Benchmark for SbAs3S4F6 (Pbcm)

Volume: calculated: r²SCAN+rVV10 20.08 Å³/atom | measured: 21.02 Å³/atom (diffraction)